{"formula": "GdOH", "sg": "R-3m", "xc": "DFT-r2SCAN", "formation energy from the elements [eV per atom]": -2.42}
{"formula": "rhombohedral W4Cr9", "sg": "R-3m, no. 166", "xc": "DFT-HSE06", "remark": "doubtful: the reference from which the result counts may be unsound", "formation energy from the elements [eV per atom]": 0.89}
{"formula": "orthorhombic Zr2VNi4Si4", "sg": "Imm2, no. 44", "xc": "SOGGA", "remark": "doubtful: it includes the strain energy of another functional's geometry", "formation energy from the elements [eV per atom]": -0.87}
{"formula": "tetragonal Cu2NiSn", "sg": "P4/mmm, no. 123", "experiment": "Cu2NiSn (alloy, Fm-3m): formation enthalpy = -56.39 kJ/mol (298 K, tin solution drop calorimetry)", "xc": "DFT-HSE06", "formation energy from the elements [eV per atom]": -0.08}
{"formula": "orthorhombic PtCo5Al6", "sg": "Cmmm, no. 65", "xc": "DFT-PBEsol", "formation energy from the elements [eV per atom]": -0.66}
{"formula": "BaLi2SiS3Se", "sg": "P1", "xc": "DFT-PBEsol", "remark": "doubtful: it relaxed to a cell whose proportions differ from the given one's by over 8%", "formation energy from the elements [eV per atom]": -1.37}
{"formula": "orthorhombic ZrIrSi", "sg": "Pnma, no. 62", "xc": "vdW-DF2", "formation energy from the elements [eV per atom]": -0.91}
{"formula": "hexagonal SrHoNi4C7", "sg": "P63mc, no. 186", "xc": "DFT-PBE", "formation energy from the elements [eV per atom]": 0.54}
{"formula": "trigonal RuS2", "sg": "P-3m1, no. 164", "experiment": "RuS2 (Pa-3): formation enthalpy = -48.1 kcal/mol (298 K)", "xc": "DFT (LDA)", "remark": "doubtful: it includes the strain energy of another functional's geometry", "formation energy from the elements [eV per atom]": -0.38}
{"formula": "trigonal WReS2Se2", "sg": "P3m1, no. 156", "xc": "RPA@r2SCAN", "formation energy from the elements [eV per atom]": -0.52}
{"formula": "monoclinic Al2TaC2", "sg": "C2/c, no. 15", "xc": "vdW-DF-cx", "remark": "doubtful: it includes the strain energy of another functional's geometry", "formation energy from the elements [eV per atom]": 0.00}
{"formula": "monoclinic Bi3SbTe3", "sg": "P21/m, no. 11", "xc": "TPSS", "remark": "doubtful: it includes the strain energy of another functional's geometry", "formation energy from the elements [eV per atom]": -0.12}